Crystal  Symmetry  System  expt.  Functional  Remark  Result
NbPd6Cu  Cmmm  Cmmm order  -  DFT-PBEsol  -  volume 14.4 Å³ per atom
MnCu3Fe6Al6  C2  +1% biaxial strain in the (010) plane  -  DFT-r2SCAN  doubtful: the cells may be in different spin or electronic states, so their differences needn't come from the stated change  density of states within about 0.4 eV of the Fermi level 0.751 states/eV per atom; spin polarisation near the Fermi level -45.93 %; largest spin moment on one atom 3.208 μB
La4PdPt3Si4  P1  C2 order  -  r2SCAN-L  -  density of states within about 0.4 eV of the Fermi level 0.641 states/eV per atom
C2H3AuClN  P21/m  at 1.5 GPa  -  r2SCAN+D3(BJ)  -  lattice constant a 3.704 Å; lattice constant b 5.974 Å; lattice constant c 9.052 Å; density 4.537 g/cm³; mean distance to the nearest neighbour 1.357 Å; shortest distance from Cl to its first shell of neighbours 2.283 Å
MgLa2CrO6  R-3  -  -  r2SCAN+SOC  -  calculated band gap 0.00 eV
TiPtS2Se2  P-3m1  -2.25% biaxial strain in the (11-20) plane, other dimensions held  -  rVV10  -  energy relative to the unstrained cell 7.473 meV/atom; mean in-plane stress, positive in tension -2.696 GPa
hcp Ni  -  +2.25% shear strain between [0001] and [1-100]  unstrained Ni (Fm-3m): saturation moment per atom = 0.606 μB (at absolute zero)  DFT-r2SCAN  -  magnetic moment 0.70 μB per atom
TiNbSi2As2  P4mm  -  -  DFT-PBEsol  -  calculated band gap 0.00 eV
Se  C2221  -1% uniaxial strain along [010]  unstrained Se (P21/c): volume = 30.28 Å³/atom (diffraction)  r2SCAN+D3(BJ)  doubtful: it relaxed to a cell whose proportions differ from the given one's by over 8%  volume 28.9 Å³ per atom
Zr5Te4  I4/m  -  volume = 24.74 Å³/atom (293 K, diffraction)  CHGNet 0.3.0 (machine-learned potential)  -  volume 25.8 Å³ per atom
CoIr4Zn  P4/mmm  on the lattice of CoPt4Zn  -  DFT-PBEsol  -  magnetic moment 0.23 μB per atom
Sn4Pb  P-3m1  -  -  DFT-r2SCAN  -  volume 28.1 Å³ per atom
NbC  P-6m2  +0.8% uniaxial strain along [0001]  -  HSE12  -  density of states within about 0.2 eV of the Fermi level 0.530 states/eV per atom
Ta2WMoCo8  P3m1  -  -  DFT-r2SCAN  -  density of states within about 0.4 eV of the Fermi level 1.125 states/eV per atom; spin polarisation near the Fermi level -26.03 %; shear modulus (Hill average) 81.40 GPa; Young's modulus (Hill average) 216.6 GPa; elastic constant C11 348.4 GPa; elastic constant C12 174.7 GPa
Pb4SO3  P-43m  -  -  DFT-PBEsol  without LO-TO splitting  highest zone-center phonon 298 cm⁻¹
Cu2S3  R-3m  -  -  r2SCAN+D3(BJ)  doubtful: the reference from which the result counts may be unsound  formation energy -0.08 eV per atom
RuFeP4  P2/m  +1% biaxial strain in the (001) plane  -  rMS-RPBEl  -  electron effective mass 1.06 electron masses
Hf3Zr3VBi2  P-62m  -  -  DFT-PBEsol  -  volume 21.7 Å³ per atom
W4Mo3  R-3m  -  -  SevenNet-0 (machine-learned potential)  -  volume 16.1 Å³ per atom
NaCl-type GaTe  -  -  -  DFT-HSE06  -  density of states within about 0.2 eV of the Fermi level 0.387 states/eV per atom; mean Fermi velocity 11.66 10⁵ m/s
PuPt3  Pm-3m  -  band gap = 0 eV (AuCu3 type, metallic, no gap)  DFT-PBEsol  -  calculated band gap 0.00 eV
AlGa4Sb3As2  R3m  -  -  DFT-r2SCAN  -  volume 26.6 Å³ per atom
Hg3BiI3  Pm  -4.5% uniaxial strain along [010]  -  DFT-PBEsol  doubtful: two programs disagree under PBEsol  extinction coefficient at 589 nm 1.435
Cu7Ag2  P-31m  -  -  DFT-r2SCAN  -  volume 12.8 Å³ per atom
KBaI2Br  Pmmm  at 1.5 GPa, started as P21/m  -  DFT (LDA)  doubtful: it includes the strain energy of another functional's geometry  enthalpy relative to the Pmmm structure -204.2 meV/atom
Pt5Se6Te4  P-3m1  +1.5% uniaxial strain along [1-100]  -  r2SCAN+D3(BJ)  -  volume 22.2 Å³ per atom
MgCdSn4O6  Pm  -  -  DFT-r2SCAN  doubtful: it includes the strain energy of another functional's geometry  formation energy -1.53 eV per atom
Pt6AgAu  P4/mmm  -3% biaxial strain in the (001) plane  -  DFT-PBEsol  -  volume 15.1 Å³ per atom
C2H6N10O2  P-1  -  volume = 8.73 Å³/atom (153 K, diffraction)  SevenNet-0+D3(BJ) (machine-learned potential)  doubtful: it relaxed to a cell whose proportions differ from the given one's by over 8%  volume 9.5 Å³ per atom
Ta4Mo3  I4/mmm  -  -  DFT-r2SCAN  -  density of states within about 0.2 eV of the Fermi level 0.841 states/eV per atom
MnCu4Hg5  P4/mmm  -2.4% biaxial strain in the (001) plane  -  OFR2  -  magnetic moment 0.39 μB per atom
K2AgAuS2  P-6m2  -  -  DFT-PBEsol  without LO-TO splitting  highest zone-center phonon 223 cm⁻¹